- Cd₄Sn₂STe₅ in P3m1, No. 156: PBEsol N(E) within ~0.4 eV of E_F 0.193 states/eV per atom, Hill shear modulus 22.28 GPa, modulus of elasticity (Hill average) 59.04 GPa, elastic stiffness constant C11 85.81 GPa, elastic stiffness constant C12 43.07 GPa, elastic stiffness constant C13 42.41 GPa
- Hf₂CBi in P6₃/mmc, No. 194: vdW-DF-cx formation enthalpy -0.69 eV atom⁻¹
- PbSiO₃ in Pm3̄m, No. 221: HSE06 m_e* 0.31 m₀
- CdHg₃S₄ in R3m, No. 160: r2SCAN Hill shear modulus 15.18 GPa, modulus of elasticity (Hill average) 41.97 GPa, elastic stiffness constant C11 85.68 GPa, elastic stiffness constant C12 49.34 GPa, elastic stiffness constant C13 43.38 GPa, elastic stiffness constant C33 89.95 GPa
- Hf₃V₂C₄N in R3m, No. 160: PBEsol V/N 10.7 A^3/atom
- Zr₂GePTe₂ in P4̄m2, No. 115: rev-vdW-DF2 lowest zone-center optical phonon frequency (negative if imaginary) 65.58 cm^-1, spectral reflectance at 589 nm 46.43 %, optical constant n at 589 nm 4.125, k (589 nm) 2.130, optical constant n at 193 nm 1.565, k (193 nm) 2.271
- VNbTaO₆ in P4₂nm, No. 102, no spin: PBEsol computed band gap 0.00 eV
- B2 ScCu in Pm3̄m, No. 221: PET-OMAD-S (machine-learned potential) V/N 16.5 A^3/atom [measured: volume = 17.26 Å³/atom (diffraction)]
- Pb2Ti4O9F2 in C2/m: optB88-vdW direction-averaged hole mass m_h (harmonic mean) 2.147 m₀
- Cd3Hg3Se5Te in P3m1: MACE-MPA-0 (machine-learned potential) elastic stiffness constant C44 11.66 GPa, Voigt-Reuss-Hill Poisson ratio ν_VRH 0.345, isotropic aggregate V_P 2.964 km s⁻¹, speed of sound (shear waves, polycrystal) 1.441 km s⁻¹, Debye temperature derived from elastic moduli 152.3 K
- Ag₂InBi₃ in Amm2, No. 38, +0.5% biaxial strain in the (001) plane: r2SCAN V/N 26.7 A^3/atom
- Ta8N in P42/mnm: HISS N(E) within ~0.4 eV of E_F 0.584 states/eV per atom
- Mg₂PdAl in P4/mmm, No. 123: r2SCAN formation enthalpy -0.39 eV atom⁻¹
- Hg2CuTi-type Ti₂FeGa, -1.2% uniaxial strain along [111]: PBEsol N(E) within ~0.2 eV of E_F 1.620 states/eV per atom, average Fermi velocity 1.535 10⁵ m/s, elastic strain energy 0.990 meV/atom, axial stress under uniaxial loading (tensile positive) -1.918 GPa
- AgInS₂ in P3m1, No. 156, on the lattice of AgInSe2: PET-OMAD-S (machine-learned potential) (remark: without LO-TO splitting) highest-frequency Γ mode without LO–TO splitting 294 cm^-1
- Sr₂Zn₄GeSi₃ in P4̄m2, No. 115: PBEsol V/N 18.9 A^3/atom
- SnV₂S₆ in C2/m, No. 12, no spin: HSE06+D3(BJ) computed band gap 0.00 eV
- MoZn₂Cu in I4/mmm, No. 139: r2SCAN formation enthalpy 0.27 eV atom⁻¹
- Ti₅Ni₃ in P4/mmm, No. 123, +1.2% biaxial strain in the (001) plane: MEAM (force field) elastic strain energy 1.733 meV/atom, average in-plane stress (tensile positive) 1.619 GPa
- Sc₃Ag₂Si₄ in C2/m, No. 12: r2SCAN N(E) within ~0.2 eV of E_F 0.347 states/eV per atom
- rock-salt RbF, +2% uniaxial strain along [110]: PBEsol mass density 3.906 g/cc, average nearest-neighbour interatomic distance 2.797 Å, d_min(F–first shell) 2.797 Å, d_max from F to its first coordination shell 2.818 Å, ⟨ε_⊥⟩ -0.603 % [measured: unstrained RbF (halite type, Fm-3m): density = 3.86 g/cm³]
- BiSeO in I4/mmm, No. 139: PBEsol V/N 20.2 A^3/atom
- MgCdCl2 in R-3m: PET-OMat-S (machine-learned potential) (remark: doubtful: it includes the strain energy of another functional's geometry) formation enthalpy -1.40 eV atom⁻¹
- Pb₂HgSnS₄ in Pmm2, No. 25: r2SCAN V/N 24.7 A^3/atom
- In₅GaN₃As₃ in P3m1, No. 156, at 20 GPa: rev-vdW-DF2 N(E) within ~0.4 eV of E_F 0.263 states/eV per atom
- Ni₇Si in Fm3̄m, No. 225, -2.4% uniaxial strain along [111]: SOGGA V/N 10.2 A^3/atom
- GaAl3P2Sb2 in Cm, +3% biaxial strain in the (001) plane: PBEsol V/N 25.3 A^3/atom
- SrPb₂Te₃ in P3̄m1, No. 164: HSE12s optical absorption threshold at 10 per micron 2.259 eV, spectral reflectance at 589 nm 41.53 %, optical constant n at 589 nm 4.618, k (589 nm) 0.173, optical constant n at 193 nm 0.867, k (193 nm) 1.384
- HgInGa₄Se₈ in P4̄2m, No. 111, -0.5% biaxial strain in the (001) plane: PBEsol computed band gap 0.00 eV
- Cd₃Mg₂Te₅ in R3m, No. 160, +0.8% biaxial strain in the (0001) plane: LDA computed band gap 0.91 eV [measured: Cd0.6Mg0.4Te (alloy, F-43m): band gap = 2.35 eV (film, 5 K)]
- TiCr₅Tl₂ in P4̄m2, No. 115: PET-OMat-S (machine-learned potential) elastic stiffness constant C44 33.87 GPa, Voigt-Reuss-Hill Poisson ratio ν_VRH 0.293, isotropic aggregate V_P 3.597 km s⁻¹, speed of sound (shear waves, polycrystal) 1.945 km s⁻¹, Debye temperature derived from elastic moduli 260.8 K
- RuCu₃Al₈ in C222, No. 21: MACE-MPA-0 (machine-learned potential) lowest zone-center optical phonon frequency (negative if imaginary) 73.40 cm^-1